Computed values

We ran HSE06@PBE on ordered Ba<sub>0.5</sub>Sr<sub>0.5</sub>ZrO<sub>3</sub> (space group Amm2, orthorhombic) (+3% shear deformation between [010] and [001]) and found that its theoretical lowest direct band-gap energy E<sub>dir</sub> is 5.566 eV. We ran PBE on ordered PbS<sub>0.5</sub>Se<sub>0.5</sub> (space group R-3m, rhombohedral) (+0.75% (0001) biaxial strain) and found that its theoretical lowest direct band-gap energy E<sub>dir</sub> is 0.477 eV. As measured, unstrained PbS0.5Se0.5 (alloy, Fm-3m) has a band gap of 0.33 eV (300 K).